rock-salt AgCl (Fm-3m), -3% biaxial strain in the (111) plane; GFN1-xTB (tight binding); average volume per atom: 21.5 A^3/atom [measured: unstrained AgCl (Fm-3m): volume 21.33 Å³/atom (diffraction)]
GaAl3PAs3 (Cm), +0.8% axial strain in the [010] direction; PBE; average volume per atom: 23.0 A^3/atom
CsCl-type CsI (Pm-3m); PBEsol; average volume per atom: 46.0 A^3/atom [measured: volume 47.62 Å³/atom (diffraction)]
TaNbTiN3 (P-6m2), +1% uniaxial strain along [11-20]; revTPSS; average volume per atom: 10.4 A^3/atom
KYMn2O6 (P-6m2); PBE; average volume per atom: 12.0 A^3/atom
dysprosium orthotantalate (P2/c), -3% axial strain in the [010] direction; PBEsol (remark: not the ground state); average volume per atom: 12.0 A^3/atom [measured: unstrained DyTaO4 (P2/c): volume 12.36 Å³/atom (diffraction)]
Al4TeSeP2 (Fmm2); LDA; average volume per atom: 20.7 A^3/atom
MgZnO2 (P3m1), P3m1-ordered, unlike-pair fraction 50%; LDA; average volume per atom: 11.5 A^3/atom